DFT results

Within DFT-r2SCAN, HfTiGe4 (space group Amm2) ((001) in-plane biaxial strain of +2.4%, no out-of-plane cell relaxation) is found to have a lowest zone-center optical phonon frequency (negative if imaginary) of 81.97 cm^-1.
Within DFT-HSE06, MgAg2GeSe4 (space group I-4) (under uniaxial strain of +0.8% in the [100] direction) (remark: without LO-TO splitting) is found to have a highest Γ-point phonon frequency of 278 cm^-1.
KYO2 (space group P63/mmc) was studied in DD-r2SCANH, where its theoretical direct band gap equals 7.264 eV.
Within DFT (LDA), CaMgSe2 (space group Cmcm) is found to have a mean electronic dielectric constant ε_∞ of 5.877 and a zero-frequency electronic refractive index (directional average) of 2.424.
NaAuTe (space group P6_3mc) was studied in PBEsol+D3(BJ) (remark: doubtful: it relaxed to a cell whose proportions differ from the given one's by over 8%), where its formation energy from the elements equals -0.4 eV per atom.
Within vdW-DF-cx, LiZnP (space group Cmc2_1) is found to have a theoretical E_gap of 1.2 eV. When LiZnP (half-Heusler, F-43m) is measured, the band gap is 2.04 eV.
LiLa2CuO2S2 (space group P-4m2) was studied in SevenNet-0 (machine-learned potential), where its formation energy from the elements equals -2.3 eV per atom.
Within MACE-MPA-0 (machine-learned potential), Cd3ZnHgSe4Te (space group Cm) is found to have a formation energy from the elements of -0.5 eV per atom.
Sc3Ni (space group Immm) was studied in DFT-HSE06, where its theoretical E_gap equals 0.0 eV.
Within DFT-r2SCAN, RbNa2H3 (space group Immm) is found to have a volume per atom of 18 Å³ per atom.
Within DFT (LDA), CdRhPdZn (space group F-43m) (remark: without LO-TO splitting) is found to have a highest Γ-point phonon frequency of 212 cm^-1.
Within DFT-HSE06, Ta2Mn (space group I4/mmm) is found to have a lowest zone-center optical phonon frequency (negative if imaginary) of 149.4 cm^-1.
MgMnSn (space group P4/nmm) was studied in DFT-r2SCAN, where its volume per atom equals 21 Å³ per atom.
Within optB88-vdW, CaTi2Ir2 (space group I4/mmm) (at 5 GPa) is found to have a mean density of states in a window of roughly ±0.2 eV centred on E_F of 0.817 states/eV per atom.
Mg2SeTe (space group P4/mmm) was studied in MACE-MPA-0 (machine-learned potential), where its c44 equals 32.41 GPa, its Poisson's ratio (Voigt–Reuss–Hill average) equals 0.248, its v_L (polycrystal) equals 4.539 km s⁻¹, its speed of sound (shear waves, polycrystal) equals 2.628 km s⁻¹ and its θ_D^el equals 301.9 K.
Within DFT-r2SCAN, CsRb3AuI2Cl (space group Pm) is found to have a volume per atom of 46 Å³ per atom.
YAlN2 (space group P2/m) was studied in HISS, where its theoretical E_gap equals 2.5 eV.
Within DFT-PBEsol, Ba2SnO4 (space group Pbam) is found to have a volume per atom of 17 Å³ per atom. In experiments on Ba2SnO4 (I4/mmm), the volume is 16.17 Å³/atom (diffraction).
Ta4AuC2As (space group P-6m2) was studied in optB88-vdW, where its mean density of states in a window of roughly ±0.2 eV centred on E_F equals 0.329 states/eV per atom.
RbNa2Sc3Te6 (space group Cm) was studied in DFT (LDA), where its volume per atom equals 29 Å³ per atom.
Within BEEF-vdW, CaNiAsN (space group P4/nmm) is found to have a formation energy from the elements of -0.6 eV per atom.
Within B1WC, Na2LiSb (space group P6_3/mmc) is found to have a volume per atom of 25 Å³ per atom.
Within MACE-MPA-0 (machine-learned potential), Sc3CoIn2 (space group P4/mmm) is found to have a formation energy from the elements of -0.4 eV per atom.
NaLa2RbTe4 (space group P2/m) was studied in MACE-MPA-0 (machine-learned potential), where its volume per atom equals 39 Å³ per atom.
Within DFT-PBEsol, NaAgAl2S4 (space group I-4) ((001) in-plane biaxial strain of +2%, no out-of-plane cell relaxation) (remark: without LO-TO splitting) is found to have a highest Γ-point phonon frequency of 420 cm^-1.
Within r2SCAN+rVV10, Ge2SSe2Te (space group P3m1) is found to have a volume per atom of 23 Å³ per atom.
HfSnPtSe6 (space group R3) (P = 4.5 GPa) was studied in rVV10 (remark: without LO-TO splitting), where its highest Γ-point phonon frequency equals 214 cm^-1.
Within DFT-PBEsol, MgAu2SnTe4 (space group I-4) is found to have a lowest zone-center optical phonon frequency (negative if imaginary) of 19.59 cm^-1, a lattice thermal conductivity at 300 K, averaged over x, y and z of 0.357 W m-1 K-1, a lattice thermal conductivity perpendicular to the c axis at 300 K of 0.369 W m-1 K-1, a c-axis κ_lat at 300 K of 0.334 W m-1 K-1 and a lattice thermal conductivity (κ_xx + κ_yy + κ_zz)/3 at 300 K with one isotope per element of 0.357 W m-1 K-1.
Sc2NbZn (space group P4/mmm) was studied in DFT-HSE06, where its theoretical E_gap equals 0.0 eV.
Within DFT-PBEsol, PrNiSi (space group P4/nmm) is found to have a mean density of states in a window of roughly ±0.2 eV centred on E_F of 2.459 states/eV per atom, a spin polarisation in the vicinity of the Fermi level of 72.31 % and a max. atomic spin moment m_s of 2.034 Bohr magnetons.
InGa5Bi6 (space group P3m1) was studied in PET-OMAD-S (machine-learned potential), where its lowest zone-center optical phonon frequency (negative if imaginary) equals 16.06 cm^-1.
Within DFT-HSE06, K3H2F (space group Immm) (at 3 GPa) is found to have a volume per atom of 19 Å³ per atom.